Calculated properties

Within DFT (r2SCAN), the potassium cadmium platinum oxide K₂CdPt₂O₆ in C2/m, #12 is found to have a nearest-neighbour Pt–O distance of 2.05 Å, a nearest-neighbour Cd–O distance of 2.26 Å and a nearest-neighbour K–O distance of 2.65 Å.

Within DFT (r2SCAN), HgCd3O4 in Pmn21 is found to have a Hg 5d partial density of states at the Fermi level per eV per Hg atom of 0.005, a Cd 4d partial density of states at the Fermi level per eV per Cd atom of 0.002 and an O 2p partial density of states at the Fermi level per eV per O atom of 0.013.

the potassium copper oxide K₇Cu₃O₈ in P-1, #2 was studied in DFT (r2SCAN), where its energy above hull (E_hull) equals 3 meV/atom, its cohesion energy equals 3.46 eV/atom and its crystallographic density D_x equals 3.13 g/cm³.

the palladium gallium boride Pd₆Ga₂B in Fm-3m, #225 was studied in DFT (r2SCAN), where its average QTAIM atomic volume of Pd equals 16.0 Å3, its average QTAIM atomic volume of Ga equals 13.2 Å3 and its average QTAIM atomic volume of B equals 5.3 Å3.

Within r2SCAN+rVV10, BiIn4SnSe8 in R3m is found to have an imaginary part of the interband dielectric function at 3 eV of 9.7 and an imaginary part of the interband dielectric function at 5 eV of 8.9.

Within DFT (r2SCAN), Mg5Ga4 in C2/m is found to have an unscreened plasma frequency of 5.69 eV, an RMS Fermi velocity of 8.01 ×10⁵ m/s, a λ × ρ_0 of 13.4 ×10⁻¹⁶ Ω m², a lowest plasma frequency ω_p of 4.54 eV, a maximum Drude plasma frequency of 6.42 eV and a ρ × λ (best axis) of 10.7 ×10⁻¹⁶ Ω m².

intermetallic YTa₂Ru₃ in P4/mmm, #123 was studied in DFT (r2SCAN), where its heat of formation equals -0.46 eV/atom.

Within DFT (r2SCAN), the sodium neptunium titanium sulfide Na₂NpTi₂S₆ in C2/m, #12 is found to have a 6d-projected electron count per Np site in the occupied bands of 2.3, a 5f-projected electron count per Np site in the occupied bands of 4.0, a barycentre of the filled part of the Np 5f band referenced to the Fermi energy of -1.20 eV, a 3d-projected electron count per Ti site in the occupied bands of 2.6, a barycentre of the filled part of the Ti 3d band referenced to the Fermi energy of -2.95 eV and a 3p-projected electron count per S site in the occupied bands of 4.7.

InMo3Se3 in P63/m was studied in r2SCAN+rVV10, where its luminous transmittance T_lum for a 10 nm thin film equals 19 %, its width of the hyperbolic frequency range equals 0.34 eV and its average interband ε₂ between 800 and 2500 nm equals 1.2.

ZrSnTe in P4/nmm was studied in DFT (r2SCAN) (remark: metallic, and in good metals electrons carry most of the heat), where its electronic thermal conductivity LσT at 300 K (Wiedemann–Franz) equals 23 W m⁻¹ K⁻¹, its bulk modulus divided by modulus of rigidity equals 1.52, its longitudinal sound velocity equals 4.67 km/s, its speed of sound (transverse waves) equals 2.76 km/s, its v_m equals 3.06 km/s, its Debye temperature θ_D equals 314 K and its theoretical minimum κ_L equals 0.67 W m⁻¹ K⁻¹.

Ba₆As₂IBr₃ in C2/m, #12 was studied in r2SCAN+rVV10, where its average QTAIM atomic volume of Ba equals 30.7 Å3, its average QTAIM atomic volume of As equals 46.8 Å3, its average QTAIM atomic volume of I equals 49.1 Å3 and its average QTAIM atomic volume of Br equals 41.7 Å3.

Experimentally, C4H6PtS6 (P21/c) has a volume of 14.90 Å³/atom (100 K, diffraction). Within r2SCAN+rVV10, C₄H₆PtS₆ in P2₁/c, #14 is found to have a cell volume per atom of 14.5 Å3/atom.